{"compound": "FeSi3", "space_group": "P21/m", "method": "r2SCAN meta-GGA", "density [g/cm3]": 4.27, "energy relative to the most stable decomposition products [meV per atom]": 127, "atomization energy per atom [eV per atom]": 4.75, "DOS at the Fermi level [per eV per atom]": 0.13}
{"compound": "ordered InAs0.75P0.25", "space_group": "P-43m", "method": "r2SCAN meta-GGA", "magnetic moment per atom [μB per atom]": 0.0}
{"compound": "AgAl5Se8 (silver aluminum selenide)", "space_group": "P-42m", "method": "r2SCAN+rVV10", "remark": "with most of the surface rearranged", "Wulff shape elongation": 1, "flatness of the crystal's equilibrium form": 1.44, "area fraction of the dominant facet family in the Wulff shape [%]": 38, "surface energy weighted by Wulff facet area fractions [J/m^2]": 0.50, "formation energy at a particle size of 5 nm [eV per atom]": -0.798, "Wadell sphericity of the Wulff polyhedron": 0.89}
{"compound": "La2O (lanthanum oxide)", "space_group": "R-3m", "system": "(0001) surface plane", "method": "r2SCAN meta-GGA", "remark": "on (0001), next to La", "DFT-r2SCAN reaction barrier for NH3 dissociation from the adsorbed molecular precursor [eV]": 0.40, "ETS(NH3 dissociation, r²SCAN) [eV]": -0.337, "r²SCAN co-adsorption energy of adjacent NH3 fragments [eV]": -2.95}
{"compound": "Al4SiC4", "space_group": "P6_3mc", "system": "Cd_{i} center", "method": "the study of a defect (r2SCAN, against HSE06's band edges)", "defect formation energy at mid-gap under the most favorable growth conditions [eV]": 4.77, "interstitial E_f at EF = Eg/2 (elemental chemical potential) [eV]": 4.77}
{"compound": "PrH2I", "space_group": "R-3m", "method": "HSE06 hybrid DFT", "remark": "4f levels left out", "calculated band gap Eg [eV]": 2.4}
{"compound": "ordered Sn0.5Ge0.5S2", "space_group": "I-4", "method": "r2SCAN+rVV10", "atomic volume [A^3/atom]": 25}
{"compound": "ZnP (zinc phosphide)", "space_group": "Pbca", "method": "r2SCAN meta-GGA", "density [g/cm3]": 4.66, "energy relative to the most stable decomposition products [meV per atom]": 42, "atomization energy per atom [eV per atom]": 2.68}
{"compound": "AlTi3N2 MAX phase", "system": "V_{N} (q = 0) center", "method": "r2SCAN meta-GGA", "change in net magnetic moment per vacancy [Bohr magnetons]": 0.00}
{"compound": "Y2Ge (yttrium germanide)", "space_group": "P-62m", "system": "no spin", "method": "r2SCAN meta-GGA", "density [g/cm3]": 5.38, "atomization energy per atom [eV per atom]": 4.76, "DOS at the Fermi level [per eV per atom]": 1.236}
{"compound": "wurtzite-stannite Ag2ZnGeS4", "method": "G0W0 with spin-orbit coupling", "calculated band gap Eg [eV]": 2.0, "measured": "Ag2ZnGeS4 (tetragonal, I-42m): band gap 2.5 eV"}
{"compound": "La2Zr2O7", "space_group": "Fd-3m", "system": "(100) surface", "method": "r2SCAN+rVV10", "semilocal IP [eV]": 2.75, "semi-local DFT electron affinity (EA) [eV]": -1.76}
{"compound": "KSnSb (potassium tin antimonide)", "space_group": "P6_3mc", "method": "HSE06+D3", "calculated band gap Eg [eV]": 0.8, "measured": "band gap 0.54 eV (powder, diffuse reflectance)"}
{"compound": "YZr4N4 (yttrium zirconium nitride)", "space_group": "C2/m", "system": "(101) surface plane", "method": "r2SCAN meta-GGA", "vacuum work function [eV]": 2.8}
{"compound": "LaMg2Bi2 intermetallic", "space_group": "P-3m1", "method": "r2SCAN+rVV10", "bulk modulus B0 [GPa]": 47}
{"compound": "ScHfOs2", "space_group": "Fm-3m", "system": "(331) surface", "method": "r2SCAN meta-GGA", "γ_surf [J/m^2]": 2.8}
{"compound": "(100)-oriented anti-Th3P4-type La4Sb3 surface", "method": "r2SCAN meta-GGA", "γ_surf [J/m^2]": 0.8}
{"compound": "HgAlSbTe", "space_group": "R3m", "system": "V_{Al} (q = 0) center, Al-rich", "method": "r2SCAN+rVV10", "formation enthalpy [eV]": 2.7}
{"compound": "Pd2Cu13 intermetallic", "space_group": "P-1", "system": "(-211) surface plane", "method": "r2SCAN meta-GGA", "vacuum work function [eV]": 4.8}
{"compound": "Ti2Cu3 intermetallic", "space_group": "P4/nmm", "system": "(110) surface plane", "method": "r2SCAN meta-GGA", "γ_surf [J/m^2]": 1.9}
{"compound": "Ag2GeTe2S", "space_group": "Cmc2_1", "method": "r2SCAN+rVV10", "flatness of the crystal's equilibrium form": 1.483, "area fraction of the dominant facet family in the Wulff shape [%]": 33, "surface energy weighted by Wulff facet area fractions [J/m^2]": 0.31}
{"compound": "Hf2Si (hafnium silicide)", "space_group": "P6_3/mmc", "method": "r2SCAN meta-GGA", "shear modulus [GPa]": 72, "modulus of elasticity in tension [GPa]": 184}
{"compound": "Ag2HgGeSe2S2", "space_group": "P1", "method": "r2SCAN meta-GGA", "optical dielectric constant calculated with r2SCAN": 8.30}
{"compound": "Li3Ni4CoO8 (lithium nickel cobalt oxide)", "space_group": "C2/m", "method": "r2SCAN meta-GGA", "calculated band gap Eg [eV]": 0.0}
{"compound": "Ca5VO6", "space_group": "C2/m", "method": "r2SCAN meta-GGA", "bulk modulus B0 [GPa]": 125}
{"compound": "Ca25Mg7O32 (calcium magnesium oxide)", "space_group": "Fmmm", "method": "r2SCAN0", "density [g/cm3]": 3.44}
{"compound": "Zr3BiO (zirconium bismuth oxide)", "space_group": "Cmcm", "method": "r2SCAN, harmonic", "lowest zone-centre optical mode frequency calculated with r2SCAN (negative if imaginary) [1/cm]": 59, "r2SCAN maximum zone-center phonon frequency without the nonanalytic correction [1/cm]": 407, "lowest r2SCAN vibrational frequency among modes that double the unit cell (negative for an imaginary mode) [1/cm]": 31, "largest-magnitude imaginary frequency in the r2SCAN phonon spectrum (shown as negative, 0 if none) [1/cm]": 0, "maximum phonon frequency (r2SCAN) [1/cm]": 408, "average phonon frequency (r2SCAN) [1/cm]": 170}
{"compound": "γ-Ca2GeO4", "method": "derived from HSE06, and from the study of self-trapping (r2SCAN, with the carrier's self-interaction removed), with any spin-orbit correction", "calculated band gap (including any spin-orbit correction) minus the self-trapped hole level depth [eV]": 3.39}
{"compound": "Ni4Ta2O9 (nickel tantalum oxide)", "space_group": "Pbcn", "method": "r2SCAN meta-GGA", "density [g/cm3]": 7.79, "energy relative to the most stable decomposition products [meV per atom]": 14, "atomization energy per atom [eV per atom]": 6.08}
{"compound": "delafossite YCuO2", "space_group": "R-3m", "method": "HSE06 hybrid DFT", "calculated band gap Eg [eV]": 3.9, "measured": "YCuO2 (phase not stated): optical gap 3.5 eV"}
{"compound": "Ag2PbGeS4", "space_group": "Ama2", "system": "(100) surface", "method": "r2SCAN meta-GGA", "γ_surf [J/m^2]": 0.2}
{"compound": "Ca3Ru4Ga4", "space_group": "I-43m", "method": "r2SCAN meta-GGA", "magnetic moment per atom [μB per atom]": 0.0}